Simulation summary

Within HSE06+D3, C2H4O2SSe in Pc is found to have a calculated smallest direct gap of 4.653 eV and a hole effective mass (harmonic mean over directions) of 1.688 m₀. monoclinic As7PS12 in No. 6 was studied in B3LYP, where its calculated smallest direct gap equals 2.418 eV. Within HSE06+D3, orthorhombic CS2 in No. 60 (external pressure of 1.5 GPa) is found to have a calculated smallest direct gap of 3.659 eV and a hole effective mass (harmonic mean over directions) of 0.864 m₀. Within r2SCANh, triclinic In2ZnMg3P2N8 in No. 1 (in the unit cell of Mg3ZnGa2P2N8) is found to have a calculated smallest direct gap of 3.549 eV. Within DFT-PBEsol, monoclinic lead zinc telluride Pb3Zn4Te7 in No. 8 is found to have a calculated smallest direct gap of 0.869 eV. Within r2SCAN0, monoclinic sodium gallium chromium oxide NaGaCr2O8 in No. 12 ((100) biaxial strain, ε = +2.4%) is found to have a calculated smallest direct gap of 4.581 eV. Within DD-r2SCANH, monoclinic Te2SeSO8 in No. 8 (uniaxial [100] strain of -2.4%, laterally clamped) is found to have a calculated smallest direct gap of 5.295 eV. Within DFT-HSE06, trigonal MgCd2Se2Te in No. 156 is found to have a calculated smallest direct gap of 1.634 eV, a hole effective mass (harmonic mean over directions) of 0.377 m₀ and a median optical transition energy of 5.859 eV. Within GLLB-SC, Bi2InO4F in C2/m (+1.6% biaxial strain in the (001) plane) is found to have a calculated smallest direct gap of 4.043 eV. Pb5SnS3Te3 in P3m1 was studied in DFT-HSE06, where its calculated smallest direct gap equals 0.739 eV. Within GW (G₀W₀@r2SCAN), monoclinic yttrium gallium indium nitride Y4GaInN6 in No. 12 is found to have a calculated smallest direct gap of 2.256 eV. tetragonal gallium hydride Ga5H9 in No. 107 (external pressure of 0.5 GPa) was studied in HSEsol, where its calculated smallest direct gap equals 3.258 eV and its median optical transition energy equals 6.120 eV. Within MS0, tetragonal Y2ZnGeN4 in No. 121 is found to have a calculated smallest direct gap of 2.033 eV. monoclinic C7H6As2 in No. 4 was studied in DSH, where its calculated smallest direct gap equals 3.620 eV. When K2Ti4O9 (C2/m) at ambient pressure is measured, the band gap is 3.54 eV (optical absorption edge). Within DFT-HSE06, monoclinic potassium titanium oxide K2Ti4O9 in No. 12 (external pressure of 16 GPa) is found to have a calculated smallest direct gap of 5.047 eV. Within DFT-HSE06, Mg2CdHgTe4 in I-4 (+1.5% biaxial strain in the (001) plane) is found to have a calculated smallest direct gap of 1.820 eV, a hole effective mass (harmonic mean over directions) of 0.331 m₀, an E_strain of 1.816 meV/atom and an average in-plane normal stress (+ tensile, − compressive) of 0.578 GPa. Within DFT-HSE06, orthorhombic ZnCd2SSe2 in No. 36 (under uniaxial strain of -2.4% in the [100] direction) is found to have a calculated smallest direct gap of 1.915 eV, an E_strain of 2.965 meV/atom and a σ (uniaxial, tension positive) of -1.447 GPa. tetragonal Sn4Ti2SrBaO12 in No. 107 ((001) biaxial strain, ε = -2%) was studied in M06-2X, where its calculated smallest direct gap equals 6.760 eV. Within DFT-r2SCAN, monoclinic Si2GeC3 in No. 8 is found to have a calculated smallest direct gap of 1.976 eV. Within DFT-HSE06, rhombohedral CdPb3S2Se2 in No. 160 is found to have a calculated smallest direct gap of 1.028 eV. tetragonal niobium fluoride NbF5 in No. 85 was studied in r2SCAN+D3(BJ), where its calculated smallest direct gap equals 5.500 eV. tetragonal ZnK2Cl2Br2 in No. 139 was studied in DD-RSH-CAM, where its calculated smallest direct gap equals 5.836 eV. triclinic CdS2O7 in No. 2 was studied in DD-PBE0, where its calculated smallest direct gap equals 8.928 eV. tetragonal ZrSeS in No. 115 (under uniaxial strain of +0.5% in the [100] direction) was studied in DFT-HSE06, where its calculated smallest direct gap equals 0.756 eV. Within DFT-HSE06, monoclinic Hg2Pb2SeTe3 in No. 8 is found to have a calculated smallest direct gap of 0.612 eV. Within sX-LDA, CuAgAl2S3Te in Cm is found to have a calculated smallest direct gap of 1.686 eV. In experiments on unstrained MgWO4 (wolframite, P2/c), the band gap is 4.06 eV (direct, optical absorption). Within DFT (LDA), wolframite-type MgWO4 in P2/c (+1.5% uniaxial strain along [100]) is found to have a calculated smallest direct gap of 3.417 eV. trigonal barium lead telluride BaPb2Te3 in No. 164 ((0001) biaxial strain, ε = +1%) was studied in evGW0@PBEsol, where its calculated smallest direct gap equals 1.722 eV and its median optical transition energy equals 3.347 eV. Within DFT-HSE06, monoclinic K6H2ClF3 in No. 8 is found to have a calculated smallest direct gap of 4.719 eV, a Voigt–Reuss–Hill shear modulus of 12.50 GPa, a Young's modulus E in the Hill approximation of 31.19 GPa, a Poisson's ratio (Hill) of 0.247, a longitudinal sound speed in the polycrystalline material of 4.287 km s⁻¹ and a S-wave velocity of the polycrystalline material of 2.484 km s⁻¹. tetragonal cesium gold phosphide CsAu2P in No. 141 was studied in ωB97X, where its calculated smallest direct gap equals 5.739 eV. Within HISS, monoclinic C14H18Ag2Cl4N2 in No. 12 (+3% (001) biaxial strain, out-of-plane dimension fixed) is found to have a calculated smallest direct gap of 2.031 eV and a hole effective mass (harmonic mean over directions) of 4.061 m₀. Within rVV10, monoclinic C3H3IN2O3 in No. 11 is found to have a calculated smallest direct gap of 2.586 eV.